Q: What does HSE06@PBE give for the neutral He interstitial in monoclinic Ge6TeSe5 in No. 8 (36-atom cell)?
A: The calculated maximum bandgap in the neighbourhood of the Fermi energy is 0.758 eV and the calculated E_LUMO − E_HOMO is 0.758 eV.

Q: What does HSE give for rhombohedral Cu4GaTe5 in No. 160?
A: The density of states within about 0.2 eV of the Fermi energy is 0.476 states/eV per atom.

Task: estimate the HSE03 result for tetragonal Ca2MgNi2 in No. 127.
Answer: density of states within about 0.4 eV of the Fermi energy 0.504 states/eV per atom

Q: What does GGA-PBEsol give for the (110) surface of Fe5CoPt4 in Pmmm (6.5 Å film)?
A: The magnetization M is 1.78 μB/atom.

In the lab, Nb2InC (P63/mmc) shows a = 3.17, c = 14.37 Å.
Task: estimate the GGA-PBEsol result for Nb2InC MAX phase in P63/mmc.
Answer: unit-cell parameter a 3.164 Å and lattice constant c 14.31 Å

Task: estimate the r²SCAN result for the (0001) surface of Rb2KAs in P63/mmc (10.7 Å film).
Answer: calculated minimum direct energy gap 0.506 eV

Q: What does HSE12s give for rhombohedral Y2Pd6B(0001) surface in No. 166 (18.5 Å film)?
A: The calculated energy band gap is 0.00 eV.

Task: estimate the HSE result for orthorhombic ordered PbS0.75Se0.25 in No. 59.
Answer: calculated energy band gap 0.85 eV

Task: estimate the GGA-PBEsol result for P at the As position in monoclinic Sc3AsS2 in No. 12 (1 in 5).
Answer: substitutional energy -0.50 eV

Task: estimate the HSE result for Al substituting for Zn (site 1 of 5) in HgZn5Se6 in P1 (1 in 20) (remark: doubtful: it includes the strain energy of another functional's geometry).
Answer: substitutional energy 1.06 eV

Q: What does DFT-LDA give for C at the N position (site 8 of 8) in monoclinic ScIn3Ga4N8 in No. 6 (1 in 16) (remark: doubtful: it includes the strain energy of another functional's geometry)?
A: The substitutional energy is 4.03 eV.

Task: estimate the r²SCAN-L result for orthorhombic Sc3P in No. 62.
Answer: density of states within about 0.4 eV of the Fermi energy 1.007 states/eV per atom

Q: What does GGA-PBEsol give for rhombohedral Mn3CrFe3Co4Si5 in No. 160 (remark: doubtful)?
A: The formation enthalpy is -0.46 eV per atom.

Task: estimate the HISS result for tetragonal CoPtNi2 in No. 139 (remark: doubtful: the cell isn't fully relaxed).
Answer: density of states within about 0.4 eV of the Fermi energy 0.249 states/eV per atom, near-EF spin polarization -15.60 % and largest atomic spin magnetic moment 2.541 Bohr magnetons

Task: estimate the SevenNet-l3i5 (machine-learned potential) result for orthorhombic Ti2Co7(001) surface in No. 69 (5.8 Å film).
Answer: surface formation energy 2.18 J/m²

Q: What does GGA-PBEsol give for monoclinic Ru2Co3Ni2(010) surface in No. 8 (3.6 Å film)?
A: The magnetization M is 0.87 μB/atom.

Task: estimate the rVV10 result for Pb at the Bi position in rhombohedral SrBi2O4 in No. 166 (1 in 8).
Answer: substitutional energy 1.14 eV

Q: What does HSE give for the (010) surface of Pd2In in Pnma (8.4 Å film)?
A: The density of states within about 0.2 eV of the Fermi energy is 0.326 states/eV per atom.

Measurements on bulk Ba2V2O7 (P-1) find a band gap of 3.09 eV (powder, UV-visible absorption edge).
Q: What does HSE12s give for a (110)-oriented surface of monoclinic Ba2V2O7 (barium pyrovanadate) in No. 12 (18.5 Å film)?
A: The calculated energy band gap is 5.32 eV.

When ZnSnO3 (R-3) is measured, a = 5.284, c = 14.091 Å (ilmenite, powder X-ray diffraction).
Task: estimate the r²SCAN result for ilmenite zinc metastannate.
Answer: unit-cell parameter a 5.310 Å, lattice constant c 14.07 Å, ρ 6.727 g cm⁻³, ⟨dNN⟩ 2.035 Å and average distance between Zn and its 6 nearest neighbours 2.163 Å

Task: estimate the PBEsol+SOC result for tetragonal CeSbTe(100) surface in No. 129 (8.6 Å film).
Answer: electron work function 4.00 eV

Q: What does WC give for Zr at the vanadium position in trigonal BaMgAg2V2O8 in No. 147 (25% Zr)?
A: The total spin magnetic moment of the cell is 1 Bohr magnetons and the largest atomic spin magnetic moment is 0.278 Bohr magnetons.

Task: estimate the GGA-PBEsol result for Pb at the In position (site 4 of 7) in monoclinic In7P2Sb5 in No. 8 (1 in 21).
Answer: calculated E_LUMO − E_HOMO 0.000 eV

Q: What does GGA-PBEsol give for a neutral Cd monovacancy in tetragonal MgCdZn2Te4 in No. 82 (40-atom cell)?
A: The calculated maximum bandgap in the neighbourhood of the Fermi energy is 1.336 eV and the calculated E_LUMO − E_HOMO is 0.000 eV.